DFT results

[DFT (PBE)] La2CoZrO6 in Fm-3m (remark: not the ground state; doubtful): V/N = 13 A^3/atom
[DFT (r2SCAN)] hcp Nb in P63/mmc: V/N = 19 A^3/atom; vs expt.: Nb (Im-3m): volume 17.98 Å³/atom (diffraction)
[DFT (r2SCAN)] La2MnAlO6 in P4/mmm (remark: doubtful): density of states N(E) averaged over approximately EF ± 0.2 eV = 0.077 states/eV per atom, spin polarization around the Fermi energy = 78.17 %, largest on-site spin moment = 3.648 μ_B
[DFT (PBE)] BiAsSe2Te, sheet (remark: doubtful): conduction band minimum below the vacuum level = 4.7 eV
[SevenNet-0 (machine-learned potential)] SrCaTiO4 in I4mm, -3% biaxial strain parallel to (001), zero out-of-plane strain: strain energy per atom = 24.64 meV/atom, mean in-plane stress (negative in compression) = -10.71 GPa
[RPBE] W2Re2S5Se3 in P3m1 (remark: doubtful: it includes the strain energy of another functional's geometry): formation enthalpy = -0.3 eV per atom
[TPSS] In5NAs4 in I-4m2 (remark: doubtful: it includes the strain energy of another functional's geometry): formation enthalpy = 0.0 eV per atom
[DFT (PBE)] manganese ditelluride (MnTe2) in Pa-3, (110)-plane biaxial strain: -1.5%: magnetization M = 1.0 μB/atom
[hybrid DFT (HSE06)] PtS2, sheet, on the lattice of PtSe2: theoretical electronic band gap = 2.1 eV
[PET-MAD-S 1.6 (machine-learned potential)] WRu in P4/mmm (remark: without LO-TO splitting): maximum zone-center phonon frequency (no LO-TO splitting) = 179 cm^-1
[r2SCAN+rVV10] MoTiSe3Te in P2_1/m: theoretical electronic band gap = 0.0 eV
[PET-MAD-S 1.6 (machine-learned potential)] Ge3Si3N8 in C2, +1% strain applied along the [100] axis: strain energy per atom = 1.158 meV/atom, uniaxial stress (+ tensile, − compressive) = 3.594 GPa
[PW91] Au3CuSn4 in P2/m, (010)-plane biaxial strain: -1.6%: density of states N(E) averaged over approximately EF ± 0.2 eV = 0.328 states/eV per atom
[DFT (LDA)] SiSn in P6_3mc: Debye temperature ΘD from the average sound velocity = 338.4 K
[DFT (LDA)] NbMoTe4 in Cm (remark: doubtful: it includes the strain energy of another functional's geometry): formation enthalpy = -0.4 eV per atom
[DFT (r2SCAN)] Ba2LaSbO6 in R-3, +2% biaxial strain in the (0001) plane: theoretical electronic band gap = 4.7 eV